Mg4I3Br5, S substituting for I (SI) (site 2 of 3) in a sheet, 16.7% S
functional: r²SCAN+rVV10
ionization energy: 6.68 eV

Mo2SSe3 [P21/m], sheet, 2 layers
functional: optB86b-vdW
ionization energy: 5.56 eV

CaBiS2F, ultrathin sheet
functional: PBEsol
ionization energy: 5.06 eV

Ge2SiP3 [Cm], sheet, 2 layers
functional: r²SCAN+rVV10
ionization energy: 5.19 eV

Cd3Hg3S3TeSe2(10-10) slab [P31m], 12.8 Å film
functional: PBE
ionization energy: 5.48 eV

titanium monosulfide(11-20) slab [P-6m2], 6.4 Å film
functional: r²SCAN
ionization energy: 3.70 eV

wurtzite beryllium selenide(11-20) slab, 3.7 Å film
functional: rSCAN
ionization energy: 6.81 eV

CdCl2-type cobalt(II) chloride, ultrathin sheet, 2 layers
functional: WC
ionization energy: 6.19 eV

Sn3S2Se4 [C2/m], ultrathin sheet, 2 layers
functional: HSE06@PBE
ionization energy: 6.39 eV

InGa3As4(010) slab [Cm], 10.4 Å film
functional: PBEsol
ionization energy: 5.00 eV

Mg3SSeTe [P3m1], (11-20) surface, 6.4 Å film
functional: r²SCAN
ionization energy: 5.85 eV

Nb2CO2Se(100) slab [P21], 10.9 Å film
functional: PBEsol
ionization energy: 6.45 eV

Ga5As4Sb [R3m], (11-20) surface, 4.1 Å film
functional: WC
ionization energy: 5.09 eV

aluminum arsenide, (110)-oriented film, about 10 Å thick, with P for the outermost As
functional: rSCAN
ionization energy: 5.73 eV

B3 zinc oxide(110) slab, 9.7 Å film
functional: r²SCAN
ionization energy: 6.09 eV
expt.: ZnO (P63mc): ionisation energy 7.82 eV (photothreshold)

GeSiO4 [C2221], (110) surface, 10.2 Å film
functional: vdW-DF2
ionization energy: 8.64 eV

HfPtS4, ultrathin sheet
functional: HSE06
ionization energy: 6.61 eV

CsYHgSe3(110) slab [Cmcm], 12.2 Å film
functional: rev-vdW-DF2
ionization energy: 5.21 eV

Sc3Al2N5(100) slab [C2/m], 13.9 Å film
functional: PBE
ionization energy: 4.50 eV

aluminum antimonide(110) slab [F-43m], 4.4 Å film
functional: PBEsol
ionization energy: 5.16 eV
expt.: ionisation energy 5.15 eV (single crystal, (110) face, photoelectric threshold)

Pt2SSeTe2 [P3m1], sheet, 1 layer
functional: PBEsol
remark: doubtful
ionization energy: 4.81 eV

alpha-quartz silica(0001) slab [P3221], 10.9 Å film
functional: PBEsol+D3
ionization energy: 8.44 eV
expt.: SiO2 (amorphous): ionisation energy 9.4 eV

PtPdSe2TeS, sheet
functional: r²SCAN
remark: doubtful
ionization energy: 5.45 eV

ZrSnS4 [P2/m], ultrathin sheet, 2 layers
functional: r²SCAN+D3(BJ)
ionization energy: 6.91 eV

Sn2ZrPtS4Se4, ultrathin sheet
functional: HSE06@PBE
ionization energy: 6.29 eV

zirconium dioxide(100) slab [P42/nmc], 10.8 Å film
functional: PBEsol
ionization energy: 5.82 eV

Ga2TeSe, ultrathin sheet
functional: revPBE+D3(BJ)
remark: doubtful
ionization energy: 5.28 eV

orthorhombic antimony triselenide, ultrathin sheet, 2 layers
functional: LDA
ionization energy: 5.27 eV
expt.: Sb2Se3 (orthorhombic, Pbnm setting, Pnma): ionisation energy 5.13 eV ((100) face, XPS valence band edge and secondary electron cut-off)

zinc selenate(001) slab [P2/c], 9.6 Å film
functional: PBEsol
remark: doubtful: the cells may differ in a second way, such as a distortion that only some of them made, so their differences needn't come from the stated change
ionization energy: 8.21 eV

zinc-blende ZnS [F-43m], (110) surface, 9.5 Å film
functional: HSE06
ionization energy: 6.73 eV
expt.: ionisation energy 7.5 eV ((110) face, photoemission)

α-GeSe [Pnma], sheet, 2 layers
functional: LDA
ionization energy: 4.83 eV
expt.: GeSe (orthorhombic (GeS-type, Pnma)): ionisation energy 5.47 eV (photoemission)

Hf2ZrS4Se2 [C2/m], ultrathin sheet, 2 layers
functional: rev-vdW-DF2
ionization energy: 6.11 eV